Computed values

GGA-PBE predicts that tetragonal La2Mn10Ni in I4/mmm has a lattice parameter a of 4.034 Å and a c-axis lattice parameter of 25.64 Å.
GGA-PBEsol predicts that Li2NF in P-6m2 (at 5 GPa) has a lattice parameter a of 2.951 Å, a c-axis lattice parameter of 8.700 Å, a calculated density of 2.372 g/cm³ and an average nearest-neighbor distance of 1.824 Å.
GGA-PBEsol predicts that orthorhombic GaAl2N3 in Cmc21 has a lattice parameter a of 9.402 Å, a length of lattice vector b of 5.426 Å, a c-axis lattice parameter of 5.062 Å, a calculated density of 4.262 g/cm³, an average nearest-neighbor distance of 1.899 Å and a shortest Ga nearest-neighbour distance of 1.947 Å.
LDA gives trigonal Ba3SrTa2O9 in P-3m1 (-1.5% biaxial strain in the (0001) plane) a lattice parameter a of 5.785 Å, a c-axis lattice parameter of 7.690 Å, a calculated density of 7.492 g/cm³, an average nearest-neighbor distance of 2.152 Å, a shortest O nearest-neighbour distance of 1.893 Å and a largest O–ligand distance in the first coordination shell of 2.090 Å. In experiments on unstrained Ba3SrTa2O9 (P-3m1), a = 5.95, c = 7.47 Å (powder).
GGA-PBE predicts that monoclinic Pt8GeSi7 in Cm (-0.5% biaxial strain in the (010) plane) has a lattice parameter a of 12.01 Å, a length of lattice vector b of 7.333 Å, a c-axis lattice parameter of 5.647 Å, a calculated density of 12.22 g/cm³, an average nearest-neighbor distance of 2.444 Å and a shortest Ge nearest-neighbour distance of 2.523 Å.
GGA-PBE predicts that tetragonal lead zirconate in P4mm has a lattice parameter a of 4.163 Å, a c-axis lattice parameter of 4.326 Å, a calculated density of 7.675 g/cm³ and an average nearest-neighbor distance of 2.149 Å. Experiment gives PbZrO3 (Pbam) a density of 8.3 g/cm³.
GGA-PBE gives TmSm2Co2Al9 in Immm a lattice parameter a of 4.307 Å, a length of lattice vector b of 9.697 Å and a c-axis lattice parameter of 12.21 Å.
GGA-PBEsol gives hexagonal barium manganite in P63mc a lattice parameter a of 5.641 Å, a c-axis lattice parameter of 4.862 Å, a calculated density of 5.956 g/cm³, an average nearest-neighbor distance of 2.083 Å and a minimum Mn–neighbor distance d_min of 1.896 Å. Measurements on it find a = 5.672 Å (α, BaNiO3 type, X-ray diffraction) and a density of 6.06 g/cm³ (α, BaNiO3 type, pycnometry).
PBE+D3(BJ) gives NbReS4 in R3m (at 1.5 GPa) a lattice parameter a of 3.238 Å, a c-axis lattice parameter of 33.48 Å, a calculated density of 6.675 g/cm³, an average nearest-neighbor distance of 2.419 Å and an average distance from the Nb site to its 6 nearest neighbors of 2.447 Å.
LDA gives rhombohedral Hf2Zr2C3N in R3m a lattice parameter a of 3.247 Å, a c-axis lattice parameter of 31.74 Å, a calculated density of 10.13 g/cm³ and an average nearest-neighbor distance of 2.270 Å.
r²SCAN gives an ultrathin sheet of Hf2ZrS4Se2 (+1.6% uniaxial strain along a shortest lattice vector) a lattice parameter a of 3.762 Å, a length of lattice vector b of 19.14 Å, an average nearest-neighbor distance of 2.569 Å, a thickness t measured between outermost atomic centres of 3.143 Å, a shortest S nearest-neighbour distance of 2.532 Å and a largest S–ligand distance in the first coordination shell of 2.581 Å.
GGA-PBE predicts that hexagonal LaFe3Si2 in P6/mmm (no spin) has a lattice parameter a of 5.346 Å, a calculated density of 6.851 g/cm³ and an average nearest-neighbor distance of 2.475 Å.
PBE+U predicts that triclinic Sr3NbV2O9 in P1 has a lattice parameter a of 5.654 Å, a length of lattice vector b of 5.673 Å and a c-axis lattice parameter of 14.10 Å.
GGA-PBEsol predicts that stannite-type copper cadmium tin selenide (-0.5% biaxial strain in the (001) plane) has a lattice parameter a of 5.773 Å, a c-axis lattice parameter of 11.47 Å, a calculated density of 5.855 g/cm³, an average nearest-neighbor distance of 2.444 Å, a shortest Sn nearest-neighbour distance of 2.587 Å and a largest Sn–ligand distance in the first coordination shell of 2.587 Å. Experimentally, unstrained Cu2CdSnSe4 (tetragonal, I-42m) has a = 5.832 Å and a density of 5.75 g/cm³ (experimental).
r²SCAN gives hexagonal TaWNi6 in P-6m2 a lattice parameter a of 5.055 Å, a c-axis lattice parameter of 4.272 Å, a calculated density of 12.59 g/cm³, an average nearest-neighbor distance of 2.505 Å, a shortest Ni nearest-neighbour distance of 2.468 Å and a largest Ni–ligand distance in the first coordination shell of 2.606 Å.
GGA-PBEsol gives orthorhombic B3Sb2As in Imm2 (-1.5% biaxial strain in the (001) plane) a lattice parameter a of 3.538 Å, a length of lattice vector b of 10.62 Å, a c-axis lattice parameter of 5.134 Å, a calculated density of 6.042 g/cm³, an average nearest-neighbor distance of 2.121 Å and a shortest B nearest-neighbour distance of 2.051 Å.
PBE+U predicts that EuNdC12 in Fm-3m has a lattice parameter a of 8.218 Å.
GGA-PBEsol gives cubic HfNF in F-43m a lattice parameter a of 5.126 Å, a calculated density of 10.43 g/cm³, an average nearest-neighbor distance of 2.220 Å, a shortest Hf nearest-neighbour distance of 2.220 Å and a largest Hf–ligand distance in the first coordination shell of 2.220 Å.
r²SCAN gives rock-salt sodium fluoride in Fm-3m a lattice parameter a of 4.582 Å, a calculated density of 2.899 g/cm³, an average nearest-neighbor distance of 2.291 Å, a shortest Na nearest-neighbour distance of 2.291 Å and a largest Na–ligand distance in the first coordination shell of 2.291 Å. As measured, NaF (Fm-3m) has a = 4.633 Å (cubic, 298 K, asymmetric X-ray film method) and a density of 2.77 g/cm³.
GGA-PBE predicts that rhombohedral ScInN2 in R-3m has a lattice parameter a of 3.272 Å, a c-axis lattice parameter of 31.79 Å, a calculated density of 6.348 g/cm³, an average nearest-neighbor distance of 2.293 Å, a shortest In nearest-neighbour distance of 2.337 Å and a largest In–ligand distance in the first coordination shell of 2.341 Å.
GGA-PBE gives monoclinic Pb4Sn3Te7 in C2/m (+3% uniaxial strain along [100]) a lattice parameter a of 20.63 Å, a length of lattice vector b of 4.587 Å, a c-axis lattice parameter of 11.18 Å, a calculated density of 7.021 g/cm³, an average nearest-neighbor distance of 3.243 Å and a shortest Te nearest-neighbour distance of 3.217 Å.
GGA-PBEsol gives monoclinic GeSi3 in P2/m (+1.6% biaxial strain in the (001) plane) a lattice parameter a of 6.492 Å, a length of lattice vector b of 3.940 Å, a c-axis lattice parameter of 6.641 Å, a calculated density of 3.067 g/cm³, an average nearest-neighbor distance of 2.370 Å and a shortest Ge nearest-neighbour distance of 2.408 Å.
PBE+U gives tetragonal MgMn2F8 in I422 a lattice parameter a of 5.264 Å and a c-axis lattice parameter of 9.926 Å.
r²SCAN predicts that monoclinic Ba2LaNbO6 in C2/m has a lattice parameter a of 10.53 Å, a length of lattice vector b of 6.092 Å, a c-axis lattice parameter of 6.171 Å, a calculated density of 6.180 g/cm³, an average nearest-neighbor distance of 2.181 Å and an angle β between the conventional lattice vectors a and c of 125.1 deg.